Simulation summary

Cs2KMoBr3F3 (Fmm2) by DFT-HSE06 -> maximum phonon frequency at Γ (simulation cell) 473.1 cm^-1
FeRu3Ga12 (Amm2) by DFT-HSE06 -> maximum phonon frequency at Γ (simulation cell) 328.9 cm^-1, alloy formation enthalpy from the P42/mnm parent compounds FeGa₃ and RuGa₃ 3.824 meV per atom
Al1 Ca1 Pd1 Si2 (I4̄m2, No. 119), (100) in-plane biaxial strain of +1.2% by DFT-HSE06 -> wavenumber of the lowest-lying optical phonon at the Brillouin zone centre (negative if imaginary) 83.02 cm^-1
Ag2 Ca1 In1 (P4/mmm, No. 123) by DFT-PBEsol -> B0 60 GPa
ordered ZnSe₀.₅Te₀.₅ (Pmc2₁, No. 26) by DFT-PBEsol -> B0 57 GPa
ordered Cd₀.₂₅Zn₀.₇₅S (Amm2, No. 38) by DFT-PBEsol -> wavenumber of the lowest-lying optical phonon at the Brillouin zone centre (negative if imaginary) 49.53 cm^-1, mean high-frequency relative permittivity 6.199, n_avg (long-wavelength limit, mean over directions) 2.490
Cl6 Cs1 In1 K2 (R3, No. 146), (0001) in-plane biaxial strain of +1% by B3PW91 -> calculated smallest valence-to-conduction band gap at the same k-point 5.564 eV
Ag1 Cu1 O4 S1 (I4̄, No. 82) by DFT-PBEsol -> formation energy from the elements -0.9 eV per atom
GeS (P3m1) by DFT (LDA) (remark: doubtful: it relaxed to a cell whose proportions differ from the given one's by over 8%) -> mean atomic volume 21 A^3/atom; vs lab value: GeS (Pnma): volume 20.54 Å³/atom (diffraction)
Al2 Cr1 N3 (C2/m, No. 12) by DFT-r2SCAN -> formation energy from the elements -1.2 eV per atom
Be1 Cs2 O2 (I4/mmm, No. 139) by G0W0+BSE -> ground-state direct-exciton binding energy 0.792 eV, refractive index n at 589 nm with electron-hole interaction 1.730
SrMoO4 (C2/c) by DFT-r2SCAN -> crystal density 4.716 g cm⁻³, mean nearest-neighbour distance 1.918 Å, lattice parameter a 11.92 Å, length of lattice vector b 5.783 Å, c 5.783 Å, β angle of the conventional unit cell 119.0 deg; vs lab value: SrMoO4 (tetragonal, I41/a): density 4.701 g/cm³ (298 K)
Ba1 Hf2 O6 Sr1 (R3, No. 146) by TPSSh -> calculated VBM–CBM gap 5.6 eV
stannite-type Cu₂HgGeS₄, -0.75% [110] uniaxial strain by DFT-HSE06 -> calculated VBM–CBM gap 1.2 eV; vs lab value: unstrained Cu2HgGeS4 (high-temperature orthorhombic, Pmn21): band gap 1.6 eV
Au1 Pd2 V1 (P4/mmm, No. 123), in the unit cell of VPd₂Cu by DFT-r2SCAN -> DOS near EF (about ±0.2 eV) 0.796 states/eV per atom, ⟨vF⟩ 3.926 10⁵ m/s
Hg1 Nb1 Rh2 (I4/mmm, No. 139) by DFT-r2SCAN -> lattice parameter a 4.146 Å, c 7.415 Å, crystal density 13.01 g cm⁻³, mean nearest-neighbour distance 2.781 Å, shortest Nb nearest-neighbour distance 2.781 Å, maximum distance from Nb to its first-shell neighbors 2.932 Å